Computed values

LaAu₂AgZn₂ (space group P-3m1, trigonal) | PBEsol | room-temperature resistivity 24.9 μΩ·cm
YCo₂SiSb (space group I4mm, tetragonal) | rev-vdW-DF2 | average DOS within approximately ±0.2 eV of the Fermi level 0.717 states/eV per atom | spin polarization near the Fermi level 33.52 % | largest on-site spin moment 0.446 Bohr magnetons
SnSi3 (space group Pmmn), -2.25% biaxial strain in the (010) plane | r2SCAN | lowest q = 0 optical phonon frequency ν_opt (minus sign if imaginary) 73.80 cm⁻¹
MnAlSn (space group I4mm, tetragonal) | MACE-MPA-0 (machine-learned potential) | lowest q = 0 optical phonon frequency ν_opt (minus sign if imaginary) 117.0 cm⁻¹
HfCuSi₂ (space group P4/nmm, tetragonal), -2.4% biaxial strain parallel to (001) | r2SCAN | volume 14.7 A^3/atom
Al5Y (space group P4/mmm) | BEEF-vdW | lowest q = 0 optical phonon frequency ν_opt (minus sign if imaginary) 120.1 cm⁻¹
MgLiCuSnS₄ (space group I-4, tetragonal), +3% biaxial strain parallel to (001) | HSE06 | lowest q = 0 optical phonon frequency ν_opt (minus sign if imaginary) 84.77 cm⁻¹
Cu₂CdSnTe₄ (space group I-42m, tetragonal) | LC-ωPBE (remark: doubtful) | calculated bandgap 4.76 eV
Ba2AlGeP (space group P21/m) | PET-OMAD-S (machine-learned potential) | VRH shear modulus G 17.07 GPa | VRH Young's modulus 43.90 GPa | Poisson's ratio (Voigt–Reuss–Hill average) 0.286 | polycrystalline P-wave velocity 3.539 km s⁻¹ | speed of sound (shear waves, polycrystal) 1.937 km s⁻¹ | Debye temperature from elastic wave velocities 207.9 K
Ti₂WNi (space group P4/mmm, tetragonal) | HSE06 (remark: without LO-TO splitting) | top zone-centre optical mode 317 cm⁻¹
Mg₃Cd₃Pt₄Au₂ (space group I4/mmm, tetragonal) | PBEsol | volume 16.6 A^3/atom
AuCdAlS₃ (space group Cm, monoclinic) | SevenNet-0 (machine-learned potential) | ΔH_f -0.60 eV/atom
LaHBr₂ (space group R3m, rhombohedral), same cell size and shape as LaHCl₂ | PET-MAD-S 1.6+D3(BJ) (machine-learned potential) | lowest q = 0 optical phonon frequency ν_opt (minus sign if imaginary) 110.6 cm⁻¹
Hf3Zn2In (space group P4/mmm), -0.5% uniaxial strain along [001] | r2SCAN | average DOS within approximately ±0.2 eV of the Fermi level 0.741 states/eV per atom | strain energy per atom 0.178 meV per atom | uniaxial stress (tension positive) -0.322 GPa
Mg5SSe4 (space group Immm), at 6 GPa | DD-RSH-CAM | calculated bandgap 3.23 eV
Cs₂KOI (space group P4/mmm, tetragonal) | sX-LDA | volume 34.0 A^3/atom
MgCd₂WO₆ (space group R3, rhombohedral) | PET-OMat-S (machine-learned potential) | lowest q = 0 optical phonon frequency ν_opt (minus sign if imaginary) 19.71 cm⁻¹
Ag₃Si (space group Pmm2, orthorhombic) | PET-MAD-S 1.6 (machine-learned potential) | volume 16.7 A^3/atom
TiTa₂Mo (space group F-43m, cubic) | r2SCAN | average DOS within approximately ±0.2 eV of the Fermi level 1.435 states/eV per atom | average Fermi velocity 4.708 10⁵ m/s | ħω_p (directional average) 7.605 eV | product of resistivity and electron mean free path, averaged over directions 4.585 10⁻¹⁶ Ω m²
ScZrNi₂ (space group Fm-3m, cubic), same cell size and shape as ScZrRu₂ | AM05 | average DOS within approximately ±0.2 eV of the Fermi level 0.907 states/eV per atom | average Fermi velocity 3.808 10⁵ m/s | largest on-site spin moment 0.001 Bohr magnetons
Hf2Co (space group P-3m1) | MS1 | ΔH_f -0.01 eV/atom
VCuGa₂ (space group P4/mmm, tetragonal) | HSE06 | C13 98.14 GPa | C33 242.1 GPa | C44 77.45 GPa | Poisson's ratio (Voigt–Reuss–Hill average) 0.264 | polycrystalline P-wave velocity 5.688 km s⁻¹ | speed of sound (shear waves, polycrystal) 3.223 km s⁻¹
coloradoite (HgTe), -1% strain applied along the [111] axis | PBEsol | volume 34.3 A^3/atom [lab value: unstrained HgTe (F-43m): volume = 34.01 Å³/atom (diffraction)]
CaTiF6 (space group Fm-3m), +1% uniaxial strain along [110] | LDA | strain energy per atom 0.114 meV per atom | uniaxial stress (tension positive) 0.316 GPa